Crystal & Space group & Case & Method & Remark & Result & measured \\
\hline
trigonal Te & - & - & r²SCAN+rVV10 & without LO-TO splitting & highest-frequency Γ mode without LO–TO splitting 137 cm-1 & highest zone-centre phonon 140 cm⁻¹ (trigonal, 300 K, Raman scattering) \\
rhombohedral ordered Mg$_{0.5}$Cd$_{0.5}$SnO$_3$ & R3 & biaxially strained by +1.5% in the (11$\bar{2}$0) plane & SevenNet-l3i5+D3(BJ) (machine-learned potential) & - & cell volume per atom 12.5 A^3/atom & - \\
tetragonal SrCaPbTiO$_6$ & I$\bar{4}$ & - & r2SCAN & - & average electron effective mass 0.42 m0 & - \\
FeSi-type RuSi & P213 & -0.75% biaxial strain in the (001) plane & PBE0 & doubtful: the step to a band edge, which was taken from another method's bands, may not hold here & calculated electronic band gap 1.39 eV & unstrained RuSi (P213): band gap 0.31 eV (activated resistivity) \\
cubic CoAl$_3$ & Pm$\bar{3}$m & uniaxial strain ε = -1.5% along [111] & r2SCAN & doubtful & mean Fermi velocity ⟨v$_F$⟩ 5.815 10⁵ m/s & - \\
Na2Ti3VO9 & C2/m & - & PBE+U & - & maximum atom-resolved spin moment 1.020 μ_B & - \\
orthorhombic KAlSTe & Pmm2 & - & PET-OMAD-S (machine-learned potential) & - & E$_f$ -0.85 eV/atom & - \\
pyrite-type CdSe$_2$ & Pa$\bar{3}$ & - & LDA & - & cell volume per atom 23.1 A^3/atom & - \\
trigonal Ag$_2$Al$_3$ & P$\bar{3}$m1 & - & PBE & without LO-TO splitting & highest-frequency Γ mode without LO–TO splitting 278 cm-1 & - \\
LaVZn2 & P4/mmm & - & PBEsol & not the ground state & mean Fermi velocity ⟨v$_F$⟩ 2.394 10⁵ m/s; spin polarization ratio near the Fermi energy 4.80 %; maximum atom-resolved spin moment 1.542 μ_B & - \\
tetragonal CsSnBrCl$_2$ & P4/mmm & - & PBEsol & doubtful: the gap is so narrow that the bands may be inverted & hole eff. mass (directional harmonic avg.) 0.041 m0 & - \\
Mg$_2$SnSe$_6$O & - & 2D form & PBE & - & lattice parameter a 6.919 angstrom; avg. NN distance r$_{NN}$ 2.402 angstrom; thickness between the outermost atoms 3.752 angstrom & - \\
tetragonal TiTaN$_2$ & P4/mmm & - & PBE & - & cell volume per atom 10.2 A^3/atom & - \\
cubic Au & Fm$\bar{3}$m & biaxially strained by +3% in the (001) plane & SevenNet-0 (machine-learned potential) & - & cell volume per atom 18.3 A^3/atom & unstrained Au (Fm-3m): volume 16.96 Å³/atom (diffraction) \\
Fe2CoNi & Pmm2 & +2.4% shear strain between [001] and [010] & PBEsol & - & DOS within ~0.4 eV of E$_F$ 1.132 states/eV per atom; spin polarization ratio near the Fermi energy -23.19 %; maximum atom-resolved spin moment 2.465 μ_B; energy difference ΔE with respect to the unstrained lattice 0.635 meV atom⁻¹; stress in shear 0.760 GPa & - \\
tetragonal AgSrAs & P4$_2$/mmc & - & PBEsol & - & elastic constant C$_{13}$ 20.08 GPa; elastic constant C$_{33}$ 46.40 GPa; elastic constant C$_{44}$ 5.32 GPa & - \\